Formula; Symmetry; Case; Method; Remark; Work function [eV]; experiment
C; Fmmm; two-dimensional crystal, 4-layer; GGA-PBEsol; -; 4.30; C (graphene, P63/mmc): work function 4.6 eV (monolayer)
(100)-oriented ordered Ga0.5Al0.5 surface; Cmmm; 6.1 Å thin film; GGA-PBEsol; -; 4.47; -
(101)-oriented InTe surface; I4/mcm; 10.8 Å thin film; revTPSS; -; 4.13; -
Ta2NbGe3Si3; C2; (001) surface, 6.7 Å film; DFT-LDA; -; 4.55; -
(100)-oriented TaW surface; Cmmm; 4.8 Å thin film; AM05; -; 3.69; -
(010)-oriented LiTaO3 surface; Cmcm; 3.8 Å thin film; GGA-PBEsol; -; 5.58; -
(0001)-oriented ordered Sn0.5Ge0.5 surface; R-3m; 14.4 Å layer with hydrogen surface passivation; GGA-PBE; -; 4.58; -
(11-20)-oriented BAlAsSb surface; R3m; 5.8 Å thin film; GGA-PBE; -; 4.93; -
NbMoS4; Cm; sheet, 2 layers; DFT-LDA; -; 6.31; -
Ti3CuAl2; P2/m; (001) surface, 13.6 Å film; GGA-PBEsol; -; 4.22; -
(110)-oriented RuRhAl2 surface; P4/mmm; 4.2 Å thin film; r2SCAN meta-GGA; -; 4.79; -
ZrNbC2; R-3m; (11-20) surface, 9.7 Å film; GGA-PBE; -; 3.47; -
LuNbSe6; Pm; two-dimensional crystal, 2-layer; PBE+D3(BJ); doubtful; 5.40; -
PtTe; R-3m; two-dimensional crystal, 3-layer; r2SCAN meta-GGA; -; 4.73; -
(010)-oriented CrTaO4 surface; Cmmm; 13.1 Å thin film; GGA-PBEsol; -; 5.21; -
RuC2; Pmmn; (100) surface, 3.8 Å film; r2SCAN meta-GGA; -; 4.77; -